{"compound": "tetragonal LaMn2Si2", "space_group": "I4/mmm, no. 139", "system": "under -1.5% of biaxial strain in the (001) plane", "method": "DFT-PBEsol", "a-axis lattice constant [angstrom]": 3.907, "c-axis lattice parameter [angstrom]": 10.65, "experiment": "unstrained LaMn2Si2 (I4/mmm): a = 4.108, c = 10.685 Å (diffraction)"}
{"compound": "orthorhombic Sn3GeO8", "space_group": "Immm, no. 71", "method": "DFT-r2SCAN", "a-axis lattice constant [angstrom]": 6.252, "unit cell dimension b [angstrom]": 6.620, "c-axis lattice parameter [angstrom]": 6.632}
{"compound": "trigonal MgZn2S3", "space_group": "P3m1, no. 156", "system": "under +1% of biaxial strain in the (0001) plane ({111} on the underlying cubic axes)", "method": "DFT (LDA)", "a-axis lattice constant [angstrom]": 3.838, "c-axis lattice parameter [angstrom]": 9.305}
{"compound": "KO3Cl phase II", "space_group": "R3m", "method": "DFT-PBEsol", "a-axis lattice constant [angstrom]": 5.713, "c-axis lattice parameter [angstrom]": 8.601}
{"compound": "ZrSeS2", "system": "nanosheet", "method": "DFT-r2SCAN", "a-axis lattice constant [angstrom]": 3.694, "unit cell dimension b [angstrom]": 5.299, "vertical height h between the lowest and highest atoms [angstrom]": 6.182}
{"compound": "cubic BZO", "system": "substitutional calcium on the barium site, 1 in 8", "method": "DFT-PBEsol", "a-axis lattice constant [angstrom]": 4.177, "relative change in volume per atom [%]": -0.968}
{"compound": "hexagonal TaMoSe4", "space_group": "P-6m2, no. 187", "system": "substitutional arsenic on the selenium site (next to 3 Mo), 1 in 16", "method": "PBE+D3(BJ)", "a-axis lattice constant [angstrom]": 3.357, "c-axis lattice parameter [angstrom]": 12.48, "average bond length at the dopant site (3 nearest neighbors) [angstrom]": 2.545, "relative change in volume per atom [%]": -1.014}
{"compound": "rhombohedral InGaAl2O6", "space_group": "R3, no. 146", "system": "substitutional silicon on the gallium site, 1 in 4", "method": "DFT-PBE", "a-axis lattice constant [angstrom]": 5.061, "c-axis lattice parameter [angstrom]": 13.60, "average bond length at the dopant site (6 nearest neighbors) [angstrom]": 1.834, "relative change in volume per atom [%]": -0.192}